First-principles data

When a neutral Ga vacancy defect in SrGa<sub>2</sub>Al<sub>6</sub> (P4/mmm) (36-atom cell, μ<sub>i</sub> = μ<sub>i</sub>(pure element)) is calculated with GGA-PBEsol (remark: doubtful), the E<sub>f</sub> is 0.8 eV.
We ran SevenNet-l3i5 (machine-learned potential) on neutral Zr on the Pd site in Zr<sub>2</sub>Nb<sub>2</sub>Pd (I4/mmm) (25-atom cell, μ<sub>i</sub> = μ<sub>i</sub>(pure element)) and found that its E<sub>f</sub> is 2.4 eV.
We ran HSEsol on Ir<sub>2</sub>MnTe<sub>6</sub> (C2/m) and found that its magnetization M is 0.4 Bohr magnetons per atom.
When I substituting for Te (5-fold site) in Sc4Te4Se (C2/m) (1 in 12) is calculated with SOGGA (remark: doubtful: it includes the strain energy of another functional's geometry), the substitution energy is 0.2 eV.
When Zn substituting for Se (site 1 of 2) in epsilon-InSe (P-6m2) (1 in 16) is calculated with HSE06+D3(BJ), the calculated widest band gap in the vicinity of the Fermi level is 0.299 eV and the calculated highest occupied to lowest unoccupied eigenvalue gap is 0.000 eV. Experimentally, undoped InSe (P-6m2) has a band gap of 1.31 eV (4 K, near-band-edge photoluminescence peak).
We ran TM on a neutral Nb vacancy defect in LaNb<sub>2</sub>Al<sub>4</sub> (I4/mmm) (28-atom cell, μ<sub>i</sub> = μ<sub>i</sub>(pure element)) (remark: doubtful: it includes the strain energy of another functional's geometry) and found that its E<sub>f</sub> is 2.7 eV.
When the (100) surface of Cs2Rb2OAt2 (I4/mmm) (8.5 Å film) is calculated with HSE, the E<sub>vac</sub> − E<sub>CBM</sub> is 1.9 eV.
We ran r²SCAN on a neutral In-on-Ga antisite (site 2 of 5) in Ba2InGa7 (P-4m2) (30-atom cell) and found that its DOS within ~0.4 eV of E<sub>F</sub> is 0.253 states/eV per atom.
We ran HISS on substitutional Zn on the Al site in Hf<sub>2</sub>AlGe<sub>4</sub> (P-4m2) (dopant: Zn, 25%) and found that its DOS within ~0.4 eV of E<sub>F</sub> is 0.235 states/eV per atom.
When CrRh (P4/mmm) is calculated with GGA-PBEsol (remark: without LO-TO splitting), the highest-frequency Γ mode without LO–TO splitting is 199 cm⁻¹.
When a neutral In vacancy defect in Ba<sub>2</sub>SrInO (P4/mmm) (40 atoms/cell) is calculated with HSE03, the DOS within ~0.4 eV of E<sub>F</sub> is 0.498 states/eV per atom.
When B2 PdAl (Pm-3m) is calculated with HSE, the DOS within ~0.4 eV of E<sub>F</sub> is 0.285 states/eV per atom.
We ran HSE on PdPt3In4 (Im-3m) and found that its average volume per atom is 18 Å³ per atom.
We ran PBE0-1/3 on a neutral Cl vacancy defect (site 1 of 3) in SnCl<sub>2</sub> (C2/m) (27 atoms/cell) (remark: doubtful) and found that its calculated widest band gap in the vicinity of the Fermi level is 1.939 eV. When undoped SnCl2 (Pnma) is measured, the band gap is 3.9 eV.
When Ta<sub>3</sub>NbO<sub>6</sub> (P-1) is calculated with r²SCAN, the average volume per atom is 14 Å³ per atom.
We ran WC on Sn substituting for Zn in AuCu3Zn4 (P4/mmm) (1 in 16) (remark: doubtful: it includes the strain energy of another functional's geometry) and found that its substitution energy is 0.9 eV.
When MgPdCuO<sub>4</sub> (Imma) is calculated with PBEsol+DMFT, the largest local d moment surviving at long times in the paramagnet is 0.906 Bohr magnetons and the largest instantaneous d-shell magnetic moment is 0.964 Bohr magnetons.
When neutral Pd on the In site in PdCu<sub>4</sub>In (F-43m) (24-atom cell, μ<sub>i</sub> = μ<sub>i</sub>(pure element)) is calculated with AM05 (remark: doubtful: it includes the strain energy of another functional's geometry), the E<sub>f</sub> is 0.5 eV.
When Cu4PbGeS4Se2 (Cm) is calculated with WC, the DOS within ~0.4 eV of E<sub>F</sub> is 0.338 states/eV per atom.
When Mo<sub>3</sub>PdSe<sub>8</sub> (R-3) is calculated with AM05, the magnetization M is 0.3 Bohr magnetons per atom.
We ran WC on a (010) slab of Hf<sub>2</sub>ZrIrAu<sub>2</sub>Al<sub>3</sub> (Amm2) (11.6 Å thin film) and found that its DOS within ~0.2 eV of E<sub>F</sub> is 0.559 states/eV per atom.
When substitutional Nb on the Ta site in HfTaC<sub>2</sub> (R-3m) (sublattice concentration 1/7) is calculated with r²SCAN, the unit cell dimension a is 3.208 Å, the unit cell dimension c is 15.79 Å, the average distance from the dopant site to its 6 nearest neighbors is 2.259 Å and the ΔV<sub>atom</sub>/V<sub>atom</sub> is 0.088 %.
When K2CuVS4 (Fddd) is calculated with r²SCAN, the calculated widest band gap in the vicinity of the Fermi level is 1.438 eV and the calculated highest occupied to lowest unoccupied eigenvalue gap is 1.438 eV.
When substitutional Co on the Ni site in YNi<sub>4</sub>Zn<sub>8</sub> (C2/m) (sublattice concentration 1/8) is calculated with r²SCAN, the DOS within ~0.4 eV of E<sub>F</sub> is 0.532 states/eV per atom.